Calculated properties

Formula & Space group & System & Theory & Remark & Result & experimental value \\
\hline
tungsten molybdenum sulfide WMoS₄ & C2/m & 2D sheet, 1 monolayer & HSE06 & - & computed Eg (direct) 2.385 eV & bulk Mo0.5W0.5S2 (alloy, 2H, P63/mmc): smallest direct gap = 1.94 eV (80 K, reflectance spectroscopy) \\
CGeSi₄ & Cm & - & PBE & - & E_f 0.19 eV per atom & - \\
calcium dibromide & - & 2D sheet & r²SCAN & - & CBM depth below vacuum 2.39 eV & - \\
tin silicide SnSi₇ & R3m & Hᵢ⁰, 32-atom cell, Sn-rich growth conditions & rSCAN & doubtful: it includes the strain energy of another functional's geometry & formation energy E_f 1.51 eV & - \\
cobalt nickel silicide CoNi₂Si₆ & I4/mmm & - & PBE & - & volume 13.1 Å^3/atom & - \\
GeSi2O6 & C2 & neutral Ge vacancy, 36-atom cell & r2SCAN+D3(BJ) & - & total spin magnetic moment of the cell 4 μB; highest spin magnetic moment among all atomic sites 0.691 μB & - \\
tin(IV) oxide(010) & Pbca & 14.5 Å thick film & HSE03 & - & CBM depth below vacuum 6.40 eV & SnO2 (rutile, P42/mnm): electron affinity = 4.5 eV (approximate, from conduction band minimum versus vacuum) \\
intermetallic NbW(110) & Cmme & 9.2 Å thick film & r²SCAN & - & electronic DOS in a window of about ±0.2 eV centered on the Fermi energy 0.920 states/eV per atom & - \\
platinum diarsenide & C2/m & - & PBEsol & - & shortest nearest-neighbor distance 2.487 Å & - \\
TaNb2N3 & P-6m2 & neutral N interstitial, 24-atom cell, from the pure elements & AM05 & doubtful: it includes the strain energy of another functional's geometry & formation energy E_f 4.41 eV & - \\
magnesium selenide MgSe₂ & P6₃/mmc & P_{Se}, 1 in every 16 substituted & rSCAN & - & electronic DOS in a window of about ±0.4 eV centered on the Fermi energy 0.213 states/eV per atom & - \\
palladium(111) & - & 13.7 Å thick film & optB88-vdW & - & work function Φ 5.57 eV & work function = 5.55 eV ((111) face) \\